First-principles data

At the MACE-MPA-0 (machine-learned potential) level, a neutral Lu vacancy in RbLuSe2 (R-3m) (28-atom cell, from the pure elements) shows an E_form of 6.76 eV. At the GGA-PBEsol level, a neutral native Ge interstitial in PbSiGe₂ (P-4m2, tetragonal) (32-atom cell) (remark: doubtful: the cells may differ in a second way, such as a distortion that only some of them made, so their differences needn't come from the stated change) shows a maximum atomic displacement in the host lattice of 0.846 angstrom. According to PBE+D3(BJ), C substituting for N in Al3NO3 (R-3m) (1 in 4) has a maximum spin magnetic moment on a single atom of 0.734 Bohr magnetons. At the GGA-PBEsol level, Mg₂Cd₂HgTe₃Se₂ (C2, monoclinic) shows an ω_max(Γ) of the simulation cell of 273.9 cm⁻¹ and a mixing energy relative to Mg₂Cd₂HgTe₅ and Mg₂Cd₂HgSe₅ in the C2 structure of 20.52 meV per atom. According to GGA-PBEsol, a neutral Li vacancy (site 2 of 2) in 9R Li (R-3m) (48-atom cell) has an average DOS within approximately ±0.4 eV of the Fermi level of 0.473 states/eV per atom. In experiments on Rh (Fm-3m), the volume is 13.75 Å³/atom (diffraction). According to GGA-PBEsol, Rh (Fm-3m) has a volume per atom of 13.5 Å³ per atom. According to optB88-vdW, a neutral native N interstitial in Ta₆C₂N (P312, trigonal) (27-atom cell, from the pure elements) (remark: doubtful: it includes the strain energy of another functional's geometry) has an E_form of -0.83 eV. At the GGA-PBEsol level, B replacing C (site 1 of 5) in SnSi₄C₅ (R3m, rhombohedral) (6.67% B) shows a lattice parameter a of 3.169 angstrom, a lattice parameter c of 39.62 angstrom, a ⟨d⟩ from the doped site to its 4 NNs of 2.049 angstrom and a relative variation of the volume per atom of 0.727 %. At the GGA-PBEsol level, Ga3AsBi2 (Imm2) shows a lattice parameter a of 4.314 angstrom, a b-axis length of 12.96 angstrom, a lattice parameter c of 6.114 angstrom, a ρ_calc of 6.819 g cm⁻³, a nearest-neighbor distance averaged over all atoms of 2.562 angstrom and a shortest interatomic distance of 2.472 angstrom. In experiments on bulk Ag (Fm-3m), the band gap is 0 eV (a metal, no gap). According to PBE+D3, the (0001) surface of Ag (R-3m) (21.0 Å film) has a calculated bandgap energy of 0.00 eV. At the HSE06@PBE level, a (110) slab of zircon (ZrSiO₄) (4.6 Å film) shows an ionization energy of 9.01 eV. According to GGA-PBE, S substituting for Se in PdTeSe (P3m1) (1 in 9) has a substitutional energy of 0.17 eV. At the RPBE level, a (11-20) slab of lonsdaleite Ge (12.2 Å film, hydrogen-capped) shows an electron affinity of 3.28 eV. At the LDA level, a neutral Sb-on-In antisite defect (next to 1 As and 3 Sb) in In₂AsSb (P3m1, trigonal) (36-atom cell, from the pure elements) (remark: doubtful: it includes the strain energy of another functional's geometry) shows an E_form of 1.30 eV. According to PBEsol+D3, La replacing Ba (20-fold site) in orthorhombic Ba₂SiO₄ (1 in 8) has a net spin magnetisation per cell of 1 Bohr magnetons and a maximum spin magnetic moment on a single atom of 0.544 Bohr magnetons. According to r²SCAN, a (010) slab of FeNiB₂ (Pmn2₁, orthorhombic) (5.2 Å film) has a work function φ of 4.48 eV. At the GGA-PBE level, S substituting for P (site 3 of 6) in Ga2AlP3 (P3m1) (16.7% S) shows a calculated ε(lowest unoccupied) − ε(highest occupied) of 0.000 eV. At the GGA-PBEsol level, a (100) slab of tetragonal LaOCl (P4/nmm, tetragonal) (8.1 Å film) shows an ionization energy of 5.78 eV. According to GGA-PBEsol, Te replacing As in InAl₂P₂As (P3m1, trigonal) (1 in 9) (remark: doubtful) has a substitutional energy of 0.88 eV. According to r²SCAN, a (010) slab of HfTa₂Nb₂C₅ (Imm2, orthorhombic) (9.0 Å film) has a calculated bandgap energy of 0.00 eV. According to GGA-PBE, Na2SeO4 (Fddd) has a calculated bandgap energy of 2.80 eV. At the PET-OMAD-S (machine-learned potential) level, Mo₂WO₉ (Cmmm, orthorhombic) shows a bulk modulus K of 169 GPa. At the GGA-PBE level, LaCr₂BO₆ (R32, rhombohedral) shows a lattice parameter a of 5.062 angstrom and a lattice parameter c of 14.45 angstrom. At the GGA-PBEsol level, SiSn (F-43m) shows a lattice parameter a of 5.997 angstrom. According to PET-MAD-S 1.6 (machine-learned potential), Cl replacing Se in a sheet of GeSb₂SeTe₃ (1 in 4) has a substitutional energy of -0.86 eV. According to PBE+D3, the (110) surface of CuSn4 (Ccce) (11.1 Å film) has an average DOS within approximately ±0.2 eV of the Fermi level of 0.453 states/eV per atom. At the HSE06@PBE level, a sheet of InGaSe2 (P3m1) (3 layers) shows a calculated lowest direct band-gap energy E_dir of 1.463 eV. At the GGA-PBEsol level, a neutral As-on-In antisite defect (site 1 of 5) in In₅AlAs₆ (Cm, monoclinic) (36-atom cell) shows a mean outward displacement of first-shell atoms from the defect site of -0.026 angstrom and a maximum atomic displacement in the host lattice of 0.034 angstrom. According to revPBE, a (010) slab of TiNbAl₄ (Amm2, orthorhombic) (3.9 Å film) has a work function φ of 3.70 eV. At the MACE-MPA-0 (machine-learned potential) level, YGaAl₂O₆ (R3, rhombohedral) shows a formation energy of -2.91 eV/atom. At the GGA-PBE level, TaP₄ (P4/mmm, tetragonal) shows an average DOS within approximately ±0.2 eV of the Fermi level of 0.401 states/eV per atom. At the GGA-PBE level, C substituting for N (site 1 of 4) in α-Si3N4 (P31c) (1 in 16) shows a net spin magnetisation per cell of 0.999 Bohr magnetons and a maximum spin magnetic moment on a single atom of 0.361 Bohr magnetons.